First-principles data

Q: What does DFT (PBEsol) give for B$_{7}$NSb$_{6}$ (R3)?
A: The calculated band-gap energy is 1.1 eV.

Task: estimate the HISS+SOC result for TiMnIrSn (F-43m).
Answer: calculated band-gap energy 1.5 eV

Task: estimate the DFT (r2SCAN) result for CuAlTe$_{2}$ (I$\bar{4}$2d) ((100)-plane biaxial strain: -1.5%).
Answer: calculated band-gap energy 1.7 eV
Experimentally, unstrained CuAlTe2 (I-42d) has a band gap of 2.18 eV (single crystal, 80 K, absorption edge from transmission and reflection).

Q: What does mBJ give for ordered Cd$_{0.4}$Hg$_{0.6}$S$_{0.2}$Te$_{0.8}$ (Cm)?
A: The calculated band-gap energy is 0.5 eV.

Task: estimate the hybrid DFT (HSE06) result for layered perovskite K$_{2}$SrTa$_{2}$O$_{7}$.
Answer: calculated band-gap energy 3.5 eV
As measured, it has an optical gap of 3.8 eV (roughly, at an unstated temperature, by diffuse reflectance, on a powder).

Q: What does hybrid DFT (HSE06) give for ordered CsSr$_{0.5}$Ca$_{0.5}$Br$_{3}$ (Fm$\bar{3}$m)?
A: The calculated band-gap energy is 5.4 eV.

Task: estimate the DFT (PBEsol) result for InP (Cmc2$_{1}$).
Answer: calculated band-gap energy 0.6 eV
Experimentally, InP (sphalerite, F-43m) has a band gap of 1.35 eV (at Γ).

Task: estimate the DFT (LDA) result for RbLi2BiBr3Cl3 (P1) (+0.5% biaxial strain in the (100) plane).
Answer: calculated band-gap energy 3.4 eV

Task: estimate the hybrid DFT (HSE06) result for RaPH (R3m).
Answer: calculated band-gap energy 1.7 eV

Task: estimate the hybrid DFT (HSE06) result for AlGaTe3 (Cc).
Answer: calculated band-gap energy 1.2 eV

Task: estimate the DFT (PBEsol) result for D022-Mn$_{3}$Ga (I4/mmm) (-1% axial strain in the [001] direction).
Answer: calculated band-gap energy 0.0 eV
In the lab, unstrained Mn3Ga (tetragonal DO22, I4/mmm) shows a band gap of 0 eV (a metal, no gap).

Task: estimate the hybrid DFT (HSE06) result for CaZrBi$_{2}$ (R$\bar{3}$m).
Answer: calculated band-gap energy 0.0 eV